Simulation summary

## β-cristobalite silicon dioxide (space group #122)
MACE-MPA-0 (machine-learned potential) results
volume: 15.8 Å³ per atom
experiment: SiO2 (P3221): volume = 12.56 Å³/atom (298 K, diffraction)

## AuAg2In (space group P3m1)
DFT (PBEsol) results
density of states N(E) averaged over approximately EF ± 0.2 eV: 0.211 states/eV per atom
Hill shear modulus: 25.49 GPa
polycrystalline Young's modulus (Hill): 70.82 GPa
elastic constant C11: 133.8 GPa
elastic constant C12: 93.81 GPa
elastic constant C13: 87.38 GPa